First-principles data

Compound & Symmetry & System & Method & Remark & Result & measured \\
\hline
HgZnC$_{4}$N$_{4}$Se$_{3}$S & P1 & - & DFT-HSE06 & - & calculated smallest direct gap 3.715 eV & - \\
AsF6LiRb2 & No. 225 & - & DFT-PBEsol & without LO-TO splitting & top optical phonon 464 cm⁻¹ & - \\
BaGe$_{2}$I$_{6}$ & R$\bar{3}$m & - & r2SCAN+rVV10 & without LO-TO splitting & top optical phonon 165 cm⁻¹ & - \\
TiZnBi & I4/mmm & - & DFT (LDA) & - & volume 19.4 Å³ per atom & - \\
Co$_{2}$Mo & Cmcm & at a pressure of 5 GPa & HISS+SOC & - & density of states within about 0.2 eV of the Fermi level 0.483 states/eV per atom & - \\
Ag$_{2}$Zn$_{3}$Sr & P6/mmm & - & DFT-r2SCAN & - & density 7.063 g/cm³; mean distance to the nearest neighbour 2.815 Å; lattice constant a 5.510 Å; lattice constant c 4.466 Å; mean distance from the Zn site to its 8 nearest neighbours 2.748 Å & - \\
MgInGaTe2S2 & P1 & - & DFT-PBEsol & - & volume 27.8 Å³ per atom & - \\
CaZrP & P4/nmm & - & OFR2 & - & density of states within about 0.2 eV of the Fermi level 0.295 states/eV per atom & - \\
ZnCdO2 & P4/mmm & +3.6% uniaxial strain along [001], other dimensions held & MACE-MPA-0 (machine-learned potential) & without LO-TO splitting & top optical phonon 387 cm⁻¹ & - \\
Ga2O3 & Ia-3 & - & DFT-r2SCAN & - & energy of formation -2.05 eV per atom & Ga2O3 (monoclinic, C2/m): formation enthalpy -1089.1 kJ/mol (298 K) \\
LaCu & Cmcm & - & DFT-PBEsol & - & lowest optical phonon at the zone centre (negative if imaginary) 80.89 cm⁻¹; electron-phonon coupling constant λ 0.672; electrons' mean free path at 300 K 3.018 nm & - \\
SbO$_{2}$F & Cc & - & HSE06+D3(BJ) & without LO-TO splitting & top optical phonon 931 cm⁻¹ & - \\
Rh$_{2}$TaB$_{4}$ & Immm & uniaxially strained by -0.75% along [001] & DFT-HSE06 & - & calculated band gap 0.00 eV & - \\
In$_{3}$TlBr$_{4}$ & Cmmm & - & DFT-PBEsol & doubtful & mean electronic relative permittivity 6.780; long-wavelength refractive index (mean over directions) 2.604 & - \\
Cu$_{2}$HgSiS$_{2}$Se$_{2}$ & Fmm2 & - & DFT (LDA) & - & calculated band gap 0.38 eV & - \\
Zn4SeTe3 & P-4m2 & - & HISS & - & calculated smallest direct gap 2.460 eV & - \\
A15 PdV$_{3}$ & - & - & DFT-PBEsol & - & energy of formation -0.16 eV per atom & - \\
SnIn$_{4}$ & C2/m & (001)-plane biaxial strain: +1.5% & TM & - & volume 25.7 Å³ per atom & - \\
Ag & Fm-3m & - & DFT-PBEsol & - & resistivity at 300 K 1.6 μΩ cm & resistivity 1.6 μΩ cm (300 K) \\
AlIrFeHf & F$\bar{4}$3m & - & DFT-PBEsol & - & energy of formation -0.74 eV per atom & - \\
Zn$_{5}$Se$_{4}$Te & C2/m & - & MVS & - & density of states within about 0.2 eV of the Fermi level 0.075 states/eV per atom & - \\
Ga$_{2}$S$_{3}$ & Imm2 & - & B1WC & - & calculated band gap 2.53 eV & Ga2S3 (α): band gap 3.42 eV (77 K, transmission and reflectivity) \\
La$_{2}$OS$_{2}$ & Ibam & - & SCAN+rVV10 & - & volume 22.3 Å³ per atom & - \\
CdI2-type SiS2 & P-3m1 & -0.5% uniaxial strain along [11-20] & r2SCAN+D3(BJ) & - & volume 18.1 Å³ per atom & unstrained SiS2 (I-42d): volume 21.34 Å³/atom (diffraction) \\
2H-WS$_{2}$ & P6$_{3}$/mmc & at a pressure of 1.5 GPa & r2SCAN+D3(BJ) & - & change in volume -2.765 % & - \\
Ga$_{3}$La & Pmmn & - & PET-OMAD-S (machine-learned potential) & without LO-TO splitting & top optical phonon 189 cm⁻¹ & - \\
In4SnO8 & C2/m & - & DFT-r2SCAN & - & density 6.268 g/cm³; mean distance to the nearest neighbour 2.052 Å; lattice constant b 3.337 Å; lattice constant c 10.35 Å; β of the conventional cell 125.0 °; mean distance from the In site to its first shell of neighbours 2.127 Å & - \\
Nb & Fddd & - & PET-OMAD-S (machine-learned potential) & - & lowest optical phonon at the zone centre (negative if imaginary) 23.36 cm⁻¹ & - \\
Ge$_{3}$C & R3m & - & DFT-PBEsol & doubtful: the average over energy may be far from the value at the Fermi level itself, and can even change the other way & density of states within about 0.2 eV of the Fermi level 0.165 states/eV per atom & - \\
AuAsTe4 & C2/m & - & MACE-MPA-0 (machine-learned potential) & without LO-TO splitting & top optical phonon 143 cm⁻¹ & - \\
Cs2VI3F & Immm & +3% uniaxial strain along [010], other dimensions held & PBEsol+DMFT & - & largest lasting moment of a d shell in the paramagnet 2.995 μB; largest instantaneous moment of a d shell 3.039 μB & - \\
HfTiN2O & I4mm & - & MACE-MPA-0 (machine-learned potential) & - & elastic constant C44 22.85 GPa; Poisson's ratio (Hill average) 0.366; longitudinal speed of sound in a polycrystal 5.677 km/s; transverse speed of sound in a polycrystal 2.613 km/s; elastic Debye temperature 348.3 K & - \\